r²SCAN predicts that HfPt6Al (space group P4/mmm) has a mean atomic volume of 15 Å3/atom.
GGA-PBEsol predicts that Cu2ZrS3 (space group C2/m) has a mean atomic volume of 18 Å3/atom.
In the lab, SrZnO2 (Pnma) shows a volume of 13.90 Å³/atom (diffraction). PET-MAD-S 1.6 (machine-learned potential) predicts that SrZnO2 (strontium zinc oxide) (space group Pnma) has a mean atomic volume of 14 Å3/atom.
Experimentally, Co (Fm-3m) has a volume of 11.13 Å³/atom (diffraction). MEAM (force field) predicts that Co (space group Fm-3m) has a mean atomic volume of 11 Å3/atom.
B1WC gives ordered Cs2MgSn0.5Si0.5 (space group Amm2) a mean atomic volume of 43 Å3/atom.
GGA-PBEsol gives ordered In1.5Ga0.5AlN2P (space group C2) (remark: doubtful: it relaxed to a cell whose proportions differ from the given one's by over 8%) a mean atomic volume of 16 Å3/atom.
GGA-PBEsol gives HfIrSn (space group Pnma) a mean atomic volume of 19 Å3/atom.
PET-OMAD-S (machine-learned potential) predicts that BaAu2GaAl (space group I-4m2) has a mean atomic volume of 22 Å3/atom.
r²SCAN gives Hf4TaN4 (space group I4/m) a mean atomic volume of 12 Å3/atom.
Stillinger-Weber (force field) gives CdHg2SSe2 (space group Cmc21) a mean atomic volume of 27 Å3/atom.
r²SCAN predicts that Sc3Se2S2 (space group P-1) has a mean atomic volume of 21 Å3/atom.
PET-OMat-S (machine-learned potential) gives Cs2TeCl4I2 (space group I4/mmm) a mean atomic volume of 40 Å3/atom.
r²SCAN gives Co2NiGa3 (space group P-3m1) (remark: doubtful) a mean atomic volume of 12 Å3/atom.
GGA-PBEsol gives BaIr2Ga5 (space group C2/m) a mean atomic volume of 19 Å3/atom.
MACE-MPA-0 (machine-learned potential) gives YAgSn2S4 (space group P2/m) a mean atomic volume of 23 Å3/atom.
r²SCAN gives Pt2Co5Al7 (space group P2/m) a mean atomic volume of 12 Å3/atom.